Task: estimate the AM05+U+SOC result for tetragonal Mn2BaAs2O (P4/mmm, tetragonal).
Answer: magnetic moment per atom 0.00 μB/atom

Q: What does r2SCAN+rVV10 give for L12 TiCo3 (Pm-3m) (-3.6% biaxial strain in the (111) plane, other dimensions held) (remark: doubtful)?
A: The DOS within ~0.2 eV of EF is 0.800 states/eV per atom, the Fermi-surface average of vF is 2.957 10⁵ m/s, the spin polarization near the Fermi level is -90.92 % and the maximum local spin moment is 1.193 μB.

Q: What does r2SCAN+SOC give for tetragonal AgPtSr2N (P4/mmm, tetragonal)?
A: The enthalpy of formation is -0.58 eV/atom.

Q: What does PBEsol+D3 give for monoclinic AlGaSSe2 (Cc, monoclinic)?
A: The enthalpy of formation is -0.77 eV/atom.

Task: estimate the r2SCAN result for orthorhombic SnFeAg2S4 (Fmm2, orthorhombic).
Answer: enthalpy of formation -0.40 eV/atom
Experiment gives SnFeAg2S4 (phase not stated) a formation enthalpy of -330.18 kJ/mol (298 K, extrapolated from 452-538 K EMF data).

Task: estimate the r2SCAN result for tetragonal MoKLiO4 (I-4, tetragonal).
Answer: electron effective mass m* 3.16 m₀

Task: estimate the r2SCAN result for Ga2Al3N3As2 (Imm2).
Answer: volume per atom 14.8 Å^3/atom

Task: estimate the r2SCAN result for cubic HgInF3 (Pm-3m, cubic).
Answer: calculated band gap 2.15 eV

Q: What does r2SCAN50 give for rhombohedral Cd4MgSeTe4 (R3m, rhombohedral)?
A: The calculated band gap is 3.65 eV.

Task: estimate the r2SCAN result for cubic AgCuZrMg (F-43m, cubic).
Answer: calculated band gap 0.00 eV

Q: What does r2SCAN50 give for RbTaSCl4 (C2)?
A: The calculated band gap is 6.22 eV.

Task: estimate the PET-MAD-S 1.6 (machine-learned potential) result for monoclinic SiC (C2/m, monoclinic).
Answer: volume per atom 10.6 Å^3/atom
Measurements on SiC (R3m) find a volume of 10.33 Å³/atom (diffraction).

Q: What does SCAN give for BaAgBi (P63/mmc) (remark: doubtful: it includes the strain energy of another functional's geometry)?
A: The enthalpy of formation is -0.80 eV/atom.

Q: What does r2SCAN+D3(BJ) give for TiGeO4 (Pmn21)?
A: The calculated minimum direct band gap is 2.103 eV.

Task: estimate the LDA result for IrAg2CuAl4 (P3m1).
Answer: enthalpy of formation -0.32 eV/atom

Q: What does r2SCAN give for TiCo2Al2 (I4/mmm) (at 2 GPa) (remark: doubtful)?
A: The volume per atom is 13.2 Å^3/atom.